Calculated properties

MEAM (force field) gives Co$_{4}$Fe$_{3}$Ni intermetallic (P$\bar{4}$m2) (at p = 3 GPa) a volume of 11.2 Å³/atom. DFT-r2SCAN predicts that Al7P6Sb (Cm) (at 2 GPa) has a volume of 21.1 Å³/atom. DFT-r2SCAN predicts that lanthanum cuprate (Cmce) has a volume of 13.6 Å³/atom. When La2CuO4 (Cmce) is measured, the volume is 13.58 Å³/atom (diffraction). MACE-MPA-0+D3(BJ) (machine-learned potential) predicts that sodium mercury gallium sulfide (NaHg$_{2}$GaS$_{4}$) (I$\bar{4}$2m) (+0.75% isotropic strain within the (001) plane) has a volume of 24.2 Å³/atom. r2SCAN+D4 gives CBr4N2S3 (Pna21) a volume of 23.9 Å³/atom. r2SCAN+rVV10 predicts that SnSi$_{4}$C (P3m1) (-2% isotropic strain within the (0001) plane) has a volume of 17.5 Å³/atom. DFT-HSE06 gives Be$_{2}$Mg$_{3}$Se$_{4}$Te (R3m) a volume of 23.7 Å³/atom. TM gives PtSTe (F$\bar{4}$3m) a volume of 24.4 Å³/atom. DFT-PBEsol gives cesium yttrium sulfide (CsY$_{5}$S$_{8}$) (C2/m) (-2.4% isotropic strain within the (001) plane) a volume of 25.6 Å³/atom. DFT-PBEsol gives ordered Sn$_{0.2}$Ge$_{0.8}$Se (Immm) a volume of 22.5 Å³/atom. DFT-r2SCAN gives titanium molybdenum nitride (TiMoN$_{2}$) (P6$_{3}$/mmc) a volume of 9.9 Å³/atom. DFT-r2SCAN predicts that ZrFeCo$_{4}$ intermetallic (F$\bar{4}$3m) has a volume of 12.7 Å³/atom.